Simulation summary

Formula, Space group, System, lab value, Method, Remark, Result
rhombohedral BaLi2Ga, "R-3m, No. 166", -, -, DFT (r2SCAN), -, ΔE_f -0.2 eV atom⁻¹
cubic LiIrNiGa, "F-43m, No. 216", in the unit cell of MgIrNiGa, -, DFT-PBEsol, -, elastic modulus C44 76.36 GPa; highest spin moment of any atom 0.000 μB; Poisson's ratio (Hill) 0.283; isotropic aggregate V_P 4.145 km/s; transverse elastic wave velocity in the polycrystal 2.279 km/s; Debye temperature from elastic constants 318.3 K
rhombohedral Y6WS12, "R-3, No. 148", -0.8% biaxial strain parallel to (0001), -, DFT-PBEsol, -, average volume per atom 22 Å^3/atom
tetragonal Fe6NiIrAl8, "I4/mmm, No. 139", -, -, DFT-PBEsol, -, calculated bandgap 0.0 eV
trigonal LaGeTeO6, "P312, No. 149", -, -, SOGGA11, -, ΔE_f -1.6 eV atom⁻¹
monoclinic AlGaNb2O8, "Cm, No. 8", uniaxial strain ∥ [001]: -0.5%, -, DFT-PBEsol, doubtful, hole effective mass m_h* harmonically averaged over directions 2.709 m_e
tetragonal MnFeNi4Ga2, "P4/mmm, No. 123", -, -, hybrid DFT (HSE06), -, total magnetic moment per atom 1.1 Bohr magnetons per atom
monoclinic SrCa3Ge4O12, "Pm, No. 6", -, -, SevenNet-l3i5 (machine-learned potential), -, ΔE_f -2.2 eV atom⁻¹
monoclinic BaVI4, "P2/m, No. 10", uud spin arrangement, -, rev-vdW-DF2, -, total magnetic moment per atom 0.2 Bohr magnetons per atom
cubic CaSnF6, "Fm-3m, No. 225", -, -, hybrid DFT (HSE06), -, calculated bandgap 8.0 eV
V2CrIr9, P4/mmm, -, -, DFT-PBEsol, doubtful: two programs disagree under PBEsol, total magnetic moment per atom 0.1 Bohr magnetons per atom
orthorhombic HfGeO4, "Cmmm, No. 65", -, -, rev-vdW-DF2, without LO-TO splitting, highest Γ-point phonon frequency 795 cm^-1
Ag2CoSnS4, I-4, -1% biaxial strain in the (001) plane, -, AK13, -, highest spin moment of any atom 2.412 μB
tetragonal YScCu2O2Se2, "P4mm, No. 99", -, -, SCAN+rVV10, -, CBM effective mass 2.05 m_e
Ge2N2O, Cmc21, +2.25% shear strain between [100] and [010], -, DD-r2SCANH, -, calculated min. direct gap 5.596 eV
monoclinic PbCdSn4S6, "P2/m, No. 10", under 6 GPa pressure, -, MACE-MPA-0 (machine-learned potential), -, average volume per atom 23 Å^3/atom
LuNi5, P6/mmm, +1% uniaxial strain along [0001], unstrained LuNi5 (P6/mmm): volume 13.39 Å³/atom (diffraction), DFT-PBEsol, -, average volume per atom 13 Å^3/atom
orthorhombic Mn3Al2B2, "Cmmm, No. 65", alternating spin-up and spin-down (001) planes, -, HISS, -, total magnetic moment per atom 0.0 Bohr magnetons per atom
monoclinic In2Cu3SnSb3, "Cm, No. 8", "+3% strain along [010], no Poisson relaxation", -, DFT (r2SCAN), "doubtful: the k-mesh, or the interpolation on it, may be too coarse", energy relative to the unstrained structure 5.019 meV per atom; longitudinal stress in uniaxial tension (+) or compression (−) 2.300 GPa
YbFe2Ge2, I4/mmm, spins ferromagnetic, -, PBEsol+SOC, 4f moments left out, total magnetic moment per atom 0.7 Bohr magnetons per atom
tetragonal CoCuAl, "I4mm, No. 107", uniaxial strain ∥ [100]: +1.5%, -, DFT-PBEsol, -, electronic density of states near the Fermi level (within about 0.2 eV) 0.502 states/eV per atom; mean carrier speed at the Fermi energy 3.721 10⁵ m/s
monoclinic Ag2InSeS2, "Cc, No. 9", -, -, hybrid DFT (HSE06), doubtful: it includes the strain energy of another functional's geometry, ΔE_f -0.3 eV atom⁻¹
hexagonal NpCl3, "P63/m, No. 176", -, "formation enthalpy -904 kJ/mol (hexagonal, 298 K)", SevenNet-0+D3(BJ) (machine-learned potential), -, ΔE_f -1.8 eV atom⁻¹
rhombohedral Hg2SeTe, "R3m, No. 160", -, -, PET-OMat-S (machine-learned potential), -, Voigt–Reuss–Hill shear modulus 14.28 GPa; VRH-averaged elastic modulus E 37.89 GPa; elastic modulus C11 59.78 GPa; elastic modulus C12 25.88 GPa; elastic modulus C13 23.30 GPa; elastic modulus C33 63.98 GPa
orthorhombic Mg2GeO4, "Imma, No. 74", -, -, hybrid DFT (HSE06), -, ΔE_f -2.5 eV atom⁻¹
rocksalt InN, -, -, -, DFT (r2SCAN), -, Voigt–Reuss–Hill shear modulus 109.3 GPa; VRH-averaged elastic modulus E 274.2 GPa; elastic modulus C11 293.2 GPa; elastic modulus C12 132.1 GPa; elastic modulus C44 134.2 GPa
hexagonal Zr4ZnC2Bi, "P-6m2, No. 187", -, -, MACE-MPA-0 (machine-learned potential), -, ΔE_f -0.7 eV atom⁻¹
Al4Si2SeS, I-42m, -, -, DFT (LDA), -, calculated bandgap 0.4 eV
N, P42/mnm, at 2 GPa, N2 (solid) at ambient pressure: refractive index 1.22 (4 K), HSE06+BSE, -, exciton binding energy (lowest direct state) 4.935 eV; photon energy of the first optically allowed exciton resonance 7.553 eV; n at 589 nm including e–h interaction 1.480
rhombohedral Ga3B4N4P3, "R3m, No. 160", -, -, r2SCAN+rVV10, -, ΔE_f -0.3 eV atom⁻¹
D019 Mn3Ga, P63/mmc, -, -, DFT-PBEsol, -, average volume per atom 11 Å^3/atom
trigonal SrCaAu2Ga2, "P-3m1, No. 164", uniaxial strain ∥ [0001]: -1%, -, hybrid DFT (HSE06), -, calculated bandgap 0.0 eV